Calculated properties

1. BiO₆Ru₂Ti (R3): r²SCAN D(E) averaged from about 0.2 eV below to about 0.2 eV above EF 0.452 states/eV per atom, spin polarisation in the vicinity of the Fermi level -97.75 %, maximum site-projected spin moment 0.440 Bohr magnetons
2. ZrMo2O8, sheet, +1.6% uniaxial strain in its plane, at right angles to a shortest lattice vector: MACE-MPA-0 (machine-learned potential) ΔE vs. the undeformed cell 1.121 meV atom⁻¹, 2D uniaxial stress σ (positive in tension) 0.808 N/m
3. BiAl3O6 (Cm): SevenNet-l3i5 (machine-learned potential) bulk elastic modulus 98 GPa
4. Lu₂MgO₆Ti (P4/mmm): PBEsol (remark: doubtful) direction-averaged hole mass mh (harmonic mean) 1.210 m₀
5. Fe3Si (Pm-3m): LAK net spin moment 2.0 μB/atom; vs experiment: Fe3Si (Fm-3m): saturation moment per atom 1.2 μB (saturation magnetization)
6. rock-salt CdTe (Fm-3m): r²SCAN length of lattice vector a 6.085 Å, calculated density 7.077 g/cm^3, mean NN distance 3.042 Å, distance from tellurium to the closest atom in its first coordination shell 3.042 Å, maximum distance from Te to its first-shell neighbors 3.042 Å; vs experiment: CdTe (F-43m): density 5.85 g/cm³ (300 K)
7. NiSi2 (Fm-3m): PBE volume 13 Å³/atom; vs experiment: volume 13.17 Å³/atom (diffraction)
8. ordered PbS₀.₂₅Se₀.₂₅Te₀.₅ (Pmm2), under biaxial strain of -0.8% in the (001) plane: r²SCAN (remark: doubtful) direction-averaged hole mass mh (harmonic mean) 0.129 m₀
9. Ba2Sb2O5 (P21/c): r²SCAN volume 18 Å³/atom
10. O₂V (Imma), alternating spin-up and spin-down (001) planes: PBEsol calculated E_gap 0.0 eV; vs experiment: O2V (phase not stated): band gap 0.6 eV (approximate value)
11. zinc-blende GaN (F-43m): PBEsol calculated density 6.110 g/cm^3, mean NN distance 1.948 Å, length of lattice vector a 4.498 Å, ⟨dNN⟩ (Ga site, 4-fold coordination) 1.948 Å; vs experiment: density 6.095 g/cm³ (zincblende), a = 4.52 Å (β)
12. NbSi₄Ti₂V (Pmmm): PET-MAD-S 1.6 (machine-learned potential) lowest zone-center optical phonon frequency (negative if imaginary) -47.39 cm^-1
13. ordered Sc₀.₅Ga₀.₅YN₂ (P4̄2m): PBEsol volume 15 Å³/atom
14. F₄Li₄Ni₃O₃ (I4/mmm): PBE+U length of lattice vector a 2.939 Å, cell parameter along the c axis 28.86 Å
15. AlMn₂Sb (P2₁): PET-OMat-S (machine-learned potential) volume 16 Å³/atom
16. Mg₄MnO₆ (R3̄c): PBE+U E_f -2.6 eV per atom
17. LaYRh6Al4 (P6/mmm), on the lattice of LaYRh6Sn4: rev-vdW-DF2 (remark: doubtful) D(E) averaged from about 0.4 eV below to about 0.4 eV above EF 0.718 states/eV per atom
18. CuSbTe₂ (R3m): AM05 D(E) averaged from about 0.2 eV below to about 0.2 eV above EF 0.350 states/eV per atom, average band velocity magnitude at EF 3.604 10⁵ m/s
19. LaBiFe2O6 (P4/mmm): PET-OMat-S (machine-learned potential) volume 12 Å³/atom
20. Cu₃F₁₀Rb₂V (C2/m): PBE+U volume 16 Å³/atom
21. Ni3In2Bi2 (C2/m): optB88-vdW volume 21 Å³/atom
22. chalcopyrite MgP₂Si: PBE+D3 calculated minimum direct band gap 1.407 eV; vs experiment: band gap 2.03 eV (chalcopyrite, 298 K, pseudodirect, E perpendicular to c, photoconductivity)
23. Pd₅Zr (F4̄3m): PET-OMat-S (machine-learned potential) lowest zone-center optical phonon frequency (negative if imaginary) -48.60 cm^-1
24. RuSi₂ (Fm3̄m): PBEsol volume 15 Å³/atom
25. SeZn, ε_biax = +2% in the (001) plane, all other strains zero: PBEsol calculated E_gap 1.0 eV; vs experiment: unstrained SeZn (F-43m): band gap 2.7 eV (bulk)
26. GeSi3C3Sn (P3m1), at 12 GPa: r²SCAN length of lattice vector a 3.280 Å, cell parameter along the c axis 11.22 Å, calculated density 4.950 g/cm^3, mean NN distance 1.947 Å, distance from carbon to the closest atom in its first coordination shell 1.820 Å, maximum distance from C to its first-shell neighbors 2.178 Å
27. ordered Sn₀.₂₅Ge₀.₇₅Te (C2/m): HSE06 calculated E_gap 0.4 eV
28. AlBP₂ (P4̄m2), strained +4.5% in shear between [110] and [001]: PET-OMat-S (machine-learned potential) ΔE vs. the undeformed cell 8.992 meV atom⁻¹, σ_shear 3.955 GPa
29. ordered Ba₀.₅Sr₀.₅TiO₃ (Fm3̄m): PBEsol calculated minimum direct band gap 1.816 eV; vs experiment: Ba0.5Sr0.5TiO3 (alloy, Pm-3m): smallest direct gap 3.96 eV (film, optical transmittance)
30. NbO₆Pb₂Sc (Amm2), under biaxial strain of -1% in the (001) plane: PBEsol length of lattice vector a 7.953 Å, unit-cell parameter b 5.736 Å, cell parameter along the c axis 5.943 Å, calculated density 7.941 g/cm^3, mean NN distance 2.028 Å, maximum distance from Pb to its first-shell neighbors 2.445 Å
31. Ag₂F₅Li₃ (Immm): PET-MAD-S 1.6 (machine-learned potential) (remark: without LO-TO splitting) maximum zone-center phonon frequency (no LO-TO splitting) 540 cm^-1
32. Co₁₂P₇Ti₂ (P6̄): WC net spin moment 0.2 μB/atom